Computed values

DFT-PBEsol gives NbN (space group I41md) an elastic stiffness coefficient c33 of 654.2 GPa, an elastic stiffness coefficient c44 of 227.4 GPa, a Poisson's ratio (Voigt–Reuss–Hill average) of 0.204, a vL (polycrystal) of 8.980 km/s, a transverse elastic wave velocity in the polycrystal of 5.475 km/s and a ΘD (elastic) of 818.2 K. When NbN (hexagonal epsilon-NbN, P63/mmc) is measured, the Poisson's ratio is 0.272 (ceramic, 300 K, ultrasonic interferometry), the longitudinal speed of sound is 8.77 km/s (ceramic, 300 K, ultrasonic interferometry), the transverse speed of sound is 4.91 km/s (ceramic, 300 K, ultrasonic interferometry) and the Debye temperature is 738 K (ceramic, 300 K, from elastic constants, ultrasonic interferometry). DFT-r2SCAN predicts that ScAlO3 (space group R-3) has an elastic stiffness coefficient c33 of 349.0 GPa, an elastic stiffness coefficient c44 of 112.2 GPa, a Poisson's ratio (Voigt–Reuss–Hill average) of 0.289, a vL (polycrystal) of 9.505 km/s, a transverse elastic wave velocity in the polycrystal of 5.178 km/s and a ΘD (elastic) of 797.4 K. Measurements on ScAlO3 (Pnma) find a longitudinal speed of sound of 9.25 km/s (polycrystal, bulk density 4.15 g/cm3). Measurements on ScAlO3 (perovskite, Pnma) find a transverse speed of sound of 5.72 km/s (isotropic aggregate value). DFT-PBE gives beta-Si3N4 (space group P63/m) an elastic stiffness coefficient c33 of 522.8 GPa, an elastic stiffness coefficient c44 of 99.82 GPa, a Poisson's ratio (Voigt–Reuss–Hill average) of 0.281, an empirically estimated Vickers hardness of 18.21 GPa, a vL (polycrystal) of 11.23 km/s and a transverse elastic wave velocity in the polycrystal of 6.203 km/s. When it is measured, the C33 is 600 GPa (β), the C44 is 124 GPa (β, whiskers), the Poisson's ratio is 0.28 (ceramic, hot-pressed, 97% Si3N4 with additives), the Vickers hardness is 16 GPa (ceramic, 298 K, hot-pressed commercial grade, NC 132) and the longitudinal speed of sound is 10600 m/s (β, ceramic, sintered, acicular grains in fine-grained matrix). When Si3N4 (phase not stated) is measured, the transverse speed of sound is 6.3 km/s. DFT (LDA) predicts that HfSSe (space group P3m1) has an elastic stiffness coefficient c33 of 55.80 GPa, an elastic stiffness coefficient c44 of 16.82 GPa and a Poisson's ratio (Voigt–Reuss–Hill average) of 0.210. DFT-PBEsol predicts that KScNb2O6 (space group P4/mmm) has an elastic stiffness coefficient c33 of 438.2 GPa, an elastic stiffness coefficient c44 of 8.80 GPa and a Poisson's ratio (Voigt–Reuss–Hill average) of 0.393. r2SCAN+rVV10 predicts that ZnCl2 (space group R-3m) has an elastic stiffness coefficient c33 of 28.19 GPa, an elastic stiffness coefficient c44 of 6.55 GPa and a Poisson's ratio (Voigt–Reuss–Hill average) of 0.286. DFT-PBE gives NaBeAs (space group P63/mmc) an elastic stiffness coefficient c33 of 53.68 GPa, an elastic stiffness coefficient c44 of 16.72 GPa, a Poisson's ratio (Voigt–Reuss–Hill average) of 0.204, a vL (polycrystal) of 5.352 km/s, a transverse elastic wave velocity in the polycrystal of 3.264 km/s and a ΘD (elastic) of 401.3 K. DFT-PBEsol gives InAl2P3 (space group P3m1) (cell parameters taken from InAl2As3) an elastic stiffness coefficient c33 of 111.8 GPa, an elastic stiffness coefficient c44 of 34.31 GPa, a Poisson's ratio (Voigt–Reuss–Hill average) of 0.181, a vL (polycrystal) of 5.772 km/s, a transverse elastic wave velocity in the polycrystal of 3.601 km/s and a ΘD (elastic) of 406.2 K. GFN1-xTB (tight binding) predicts that SiC (space group P-6m2) has an elastic stiffness coefficient c33 of 17.20 GPa, an elastic stiffness coefficient c44 of 0.53 GPa and a Poisson's ratio (Voigt–Reuss–Hill average) of 0.308. Experiment gives SiC (phase not stated) a Poisson's ratio of 0.14 (ceramic grade SiC-2). DFT-r2SCAN predicts that PbSrSn2O6 (space group P4/mmm) has an elastic stiffness coefficient c33 of 313.6 GPa, an elastic stiffness coefficient c44 of 89.89 GPa, a Poisson's ratio (Voigt–Reuss–Hill average) of 0.259, a vL (polycrystal) of 6.202 km/s, a transverse elastic wave velocity in the polycrystal of 3.538 km/s and a ΘD (elastic) of 492.0 K. DFT-PBEsol predicts that ScCu2InO4 (space group P-3m1) has an elastic stiffness coefficient c33 of 366.1 GPa, an elastic stiffness coefficient c44 of 18.57 GPa, a Poisson's ratio (Voigt–Reuss–Hill average) of 0.366, a vL (polycrystal) of 5.959 km/s, a transverse elastic wave velocity in the polycrystal of 2.739 km/s and a ΘD (elastic) of 389.5 K. GFN1-xTB (tight binding) gives SnSi4Ge5 (space group I-4m2) an elastic stiffness coefficient c33 of 105.3 GPa, an elastic stiffness coefficient c44 of 39.23 GPa, a Poisson's ratio (Voigt–Reuss–Hill average) of 0.304, an empirically estimated Vickers hardness of 5.038 GPa, a vL (polycrystal) of 5.361 km/s and a transverse elastic wave velocity in the polycrystal of 2.847 km/s.